Calculated properties

According to r²SCAN, HgP2 (space group #96) has a band gap pressure coefficient of 67.0 meV/GPa, a theoretical band gap volume deformation potential of -4.29 eV, a theoretical dE_g^dir/d ln V of -4.18 eV and a bulk modulus B of 64.0 GPa. According to r2SCAN+rVV10, RbAsSe2 (space group #15) has a band gap pressure coefficient of -25.4 meV/GPa, a theoretical band gap volume deformation potential of 0.40 eV, a theoretical dE_g^dir/d ln V of 0.50 eV and a bulk modulus B of 15.8 GPa. According to r²SCAN, CdO (space group #216) has a band gap pressure coefficient of -2.4 meV/GPa, a theoretical band gap volume deformation potential of 0.26 eV, a theoretical dE_g^dir/d ln V of 0.26 eV and a bulk modulus B of 108 GPa. Experimentally, CdO (Fm-3m) has a bulk modulus of 140 GPa. According to r²SCAN, Be3ZnRbF9 (space group #188) has a band gap pressure coefficient of 14.0 meV/GPa, a theoretical band gap volume deformation potential of -0.75 eV, a theoretical dE_g^dir/d ln V of -0.69 eV and a bulk modulus B of 53.6 GPa. At the r²SCAN level, K2BaTa2O7 (space group I4/mmm) shows a band gap pressure coefficient of 8.7 meV/GPa, a theoretical band gap volume deformation potential of -0.90 eV, a theoretical dE_g^dir/d ln V of -0.72 eV and a bulk modulus B of 103 GPa. At the r²SCAN level, SnBe2SiP4 (space group #82) shows a band gap pressure coefficient of -17.4 meV/GPa, a theoretical band gap volume deformation potential of 1.53 eV, a theoretical dE_g^dir/d ln V of 2.12 eV and a bulk modulus B of 88.1 GPa. At the r2SCAN+U level, VTaO4 (space group #14) shows a band gap pressure coefficient of -8.0 meV/GPa, a theoretical band gap volume deformation potential of 1.81 eV, a theoretical dE_g^dir/d ln V of 0.53 eV, a normalized volume derivative of the magnetic moment, (V/M)(dM/dV) of 0.27 and a bulk modulus B of 227 GPa. According to r²SCAN, (NH4)2NaAlF6 (space group Fm-3m) has a band gap pressure coefficient of 144 meV/GPa, a theoretical band gap volume deformation potential of -6.63 eV, a theoretical dE_g^dir/d ln V of -6.63 eV and a bulk modulus B of 46.0 GPa. At the r²SCAN level, Tm3PrS6 (space group #11) (remark: 4f levels left out) shows a band gap pressure coefficient of -35.9 meV/GPa, a theoretical band gap volume deformation potential of 2.88 eV, a theoretical dE_g^dir/d ln V of 2.88 eV and a bulk modulus B of 80.1 GPa. At the r2SCAN+rVV10 level, In3AsP2 (space group #9) shows a band gap pressure coefficient of 85.3 meV/GPa, a theoretical band gap volume deformation potential of -5.73 eV, a theoretical dE_g^dir/d ln V of -5.73 eV and a bulk modulus B of 67.1 GPa. At the r2SCAN+U level, CrMgSi2O6 (space group #15) shows a band gap pressure coefficient of 4.0 meV/GPa, a theoretical band gap volume deformation potential of -0.40 eV, a theoretical dE_g^dir/d ln V of -0.40 eV, a normalized volume derivative of the magnetic moment, (V/M)(dM/dV) of 0.04 and a bulk modulus B of 102 GPa. Experiment gives CrMgSi2O6 (C2/c) a bulk modulus of 133 GPa (clinopyroxene HP-C2/c, high-pressure phase). At the r²SCAN level, ScGe2TaO8 (space group #119) shows a band gap pressure coefficient of 22.7 meV/GPa, a theoretical band gap volume deformation potential of -4.97 eV, a theoretical dE_g^dir/d ln V of -6.16 eV and a bulk modulus B of 219 GPa. According to r2SCAN+rVV10, AlBi2Se2BrCl4 (space group #2) has a band gap pressure coefficient of 27.2 meV/GPa, a theoretical band gap volume deformation potential of -0.63 eV, a theoretical dE_g^dir/d ln V of -0.74 eV and a bulk modulus B of 23.0 GPa. At the r2SCAN+rVV10 level, Bi2WO10Te2 (space group #15) shows a band gap pressure coefficient of -61.1 meV/GPa, a theoretical band gap volume deformation potential of 3.72 eV, a theoretical dE_g^dir/d ln V of 3.19 eV and a bulk modulus B of 60.9 GPa. According to r²SCAN, Ba3Si2 (space group P43212) has a band gap pressure coefficient of 10.9 meV/GPa, a theoretical band gap volume deformation potential of -0.35 eV, a theoretical dE_g^dir/d ln V of -1.16 eV and a bulk modulus B of 32.3 GPa. At the r²SCAN level, CuLi2O2 (space group #12) shows a band gap pressure coefficient of 7.5 meV/GPa, a theoretical band gap volume deformation potential of -0.66 eV, a theoretical dE_g^dir/d ln V of -0.57 eV, a normalized volume derivative of the magnetic moment, (V/M)(dM/dV) of 0.04 and a bulk modulus B of 88.3 GPa. At the r2SCAN+rVV10 level, AgGaI4O12 (space group #2) shows a band gap pressure coefficient of 12.1 meV/GPa, a theoretical band gap volume deformation potential of -0.53 eV, a theoretical dE_g^dir/d ln V of -0.51 eV and a bulk modulus B of 43.4 GPa. At the r2SCAN+U level, IrCrSbO6 (space group #102) shows a band gap pressure coefficient of -0.1 meV/GPa, a theoretical band gap volume deformation potential of 0.02 eV, a theoretical dE_g^dir/d ln V of 0.31 eV, a normalized volume derivative of the magnetic moment, (V/M)(dM/dV) of 0.43 and a bulk modulus B of 238 GPa. At the r2SCAN+rVV10 level, C14H14F2N2NiO10S2 (space group #2) shows a band gap pressure coefficient of -95.7 meV/GPa, a theoretical band gap volume deformation potential of 1.52 eV and a bulk modulus B of 15.8 GPa. At the r2SCAN+U level, VOF2 (space group C2) shows a band gap pressure coefficient of -19.1 meV/GPa, a theoretical band gap volume deformation potential of 0.49 eV, a theoretical dE_g^dir/d ln V of 0.36 eV, a normalized volume derivative of the magnetic moment, (V/M)(dM/dV) of 0.08 and a bulk modulus B of 25.6 GPa. According to r2SCAN+U, CoTlF3 (space group #221) has a band gap pressure coefficient of -16.1 meV/GPa, a theoretical band gap volume deformation potential of 1.37 eV, a theoretical dE_g^dir/d ln V of 1.12 eV, a normalized volume derivative of the magnetic moment, (V/M)(dM/dV) of 0.06 and a bulk modulus B of 85.3 GPa. According to r2SCAN+rVV10, CuDyBaTe3 (space group #63) (remark: 4f levels left out) has a band gap pressure coefficient of -49.7 meV/GPa, a theoretical band gap volume deformation potential of 2.10 eV, a theoretical dE_g^dir/d ln V of 0.87 eV and a bulk modulus B of 42.2 GPa. At the r2SCAN+U level, MnMg14CaO16 (space group #123) shows a band gap pressure coefficient of 27.1 meV/GPa, a theoretical band gap volume deformation potential of -4.35 eV, a normalized volume derivative of the magnetic moment, (V/M)(dM/dV) of 0.04 and a bulk modulus B of 161 GPa. At the r2SCAN+rVV10 level, CsC2N2I3 (space group #59) shows a band gap pressure coefficient of 13.5 meV/GPa, a theoretical band gap volume deformation potential of -0.14 eV, a theoretical dE_g^dir/d ln V of -0.88 eV and a bulk modulus B of 10.4 GPa. According to r²SCAN, Sn2Gd2O7 (space group #227) has a band gap pressure coefficient of 41.1 meV/GPa, a theoretical band gap volume deformation potential of -7.59 eV, a theoretical dE_g^dir/d ln V of -7.59 eV, a normalized volume derivative of the magnetic moment, (V/M)(dM/dV) of 0.02 and a bulk modulus B of 185 GPa. Experimentally, it has a bulk modulus of 192.8 GPa (powder, ultrasonic resonance). At the r²SCAN level, Ca3SiO (space group #74) shows a band gap pressure coefficient of -34.5 meV/GPa, a theoretical band gap volume deformation potential of 2.24 eV, a theoretical dE_g^dir/d ln V of 2.24 eV and a bulk modulus B of 64.8 GPa. According to r2SCAN+U, Mg2CoWO6 (space group R3) has a band gap pressure coefficient of -17.8 meV/GPa, a theoretical band gap volume deformation potential of 2.73 eV, a theoretical dE_g^dir/d ln V of 2.64 eV, a normalized volume derivative of the magnetic moment, (V/M)(dM/dV) of 0.05 and a bulk modulus B of 154 GPa. According to r²SCAN, Sn2Ca3Sr (space group #26) has a band gap pressure coefficient of -65.1 meV/GPa, a theoretical band gap volume deformation potential of 2.10 eV, a theoretical dE_g^dir/d ln V of 2.10 eV and a bulk modulus B of 32.3 GPa. According to r²SCAN, RhNa3Cl6 (space group #163) has a band gap pressure coefficient of 0.4 meV/GPa, a theoretical band gap volume deformation potential of -0.01 eV, a theoretical dE_g^dir/d ln V of -0.04 eV and a bulk modulus B of 22.9 GPa. According to r²SCAN, tetragonal ReCsO4 (space group #141) has a band gap pressure coefficient of -18.5 meV/GPa, a theoretical band gap volume deformation potential of 0.34 eV, a theoretical dE_g^dir/d ln V of 0.34 eV and a bulk modulus B of 18.3 GPa. According to r²SCAN, Ti3Sm2BaO10 (space group #63) (remark: 4f levels left out) has a band gap pressure coefficient of 4.0 meV/GPa, a theoretical band gap volume deformation potential of -0.57 eV, a theoretical dE_g^dir/d ln V of -0.46 eV and a bulk modulus B of 142 GPa. At the r2SCAN+rVV10 level, C16H28N6O18P4Zn2 (space group P-1) shows a band gap pressure coefficient of -17.9 meV/GPa, a theoretical band gap volume deformation potential of 0.47 eV, a theoretical dE_g^dir/d ln V of 0.45 eV and a bulk modulus B of 26.2 GPa.